Computed values

Task: estimate the revPBE result for Y-211 (BaY2CuO5) (remark: in its own antiferromagnetic order).
Answer: magnetic moment per atom 0.0 μ_B/atom

Task: estimate the BEEF-vdW result for cubic Fe3O4.
Answer: magnetic moment per atom 0.6 μ_B/atom
Experiment gives it a saturation moment per atom of 0.586 μB (inverse spinel, low temperature).

Task: estimate the SCAN result for D022 VPt3 (remark: in its own antiferromagnetic order).
Answer: magnetic moment per atom 0.0 μ_B/atom
When it is measured, the saturation moment per atom is 0.025 μB (4.2 K, high-field magnetization to 150 kOe).

Task: estimate the r2SCANh result for Nb5Ge3 (I4/mcm).
Answer: magnetic moment per atom 0.0 μ_B/atom

Q: What does r2SCAN+D3 give for thortveitite-type Mn2P2O7 (remark: D3 may have made this false; in its own antiferromagnetic order)?
A: The magnetic moment per atom is 0.0 μ_B/atom.

Q: What does revPBE give for L12 UAl3 (remark: in its own antiferromagnetic order)?
A: The magnetic moment per atom is 0.0 μ_B/atom.

Task: estimate the optB86b-vdW result for cubic Ni2VGa (Fm-3m).
Answer: magnetic moment per atom 0.0 μ_B/atom

Q: What does HSEsol give for hexagonal Pd2Ge (P-62m)?
A: The magnetic moment per atom is 0.0 μ_B/atom.

Task: estimate the r2SCAN meta-GGA result for post-perovskite CaIrO3.
Answer: magnetic moment per atom 0.2 μ_B/atom
Experimentally, CaIrO3 (Cmcm) has a saturation moment per atom of 0.008 μB (polycrystal, 5 K, SQUID magnetometry).

Q: What does HSEsol give for Heusler Ni2MnSn?
A: The magnetic moment per atom is 1.2 μ_B/atom.
When it is measured, the saturation moment per atom is 1.02 μB.

Task: estimate the BLYP result for GdPd3 (Pm-3m) (remark: in its own antiferromagnetic order).
Answer: magnetic moment per atom 0.0 μ_B/atom
In experiments on it, the saturation moment per atom is 1.75 μB (cubic AuCu3 type, 1.8 K, isothermal magnetisation).

Task: estimate the RPBE result for orthorhombic CsGdZnTe3 (Cmcm) (remark: in its own antiferromagnetic order).
Answer: magnetic moment per atom 0.0 μ_B/atom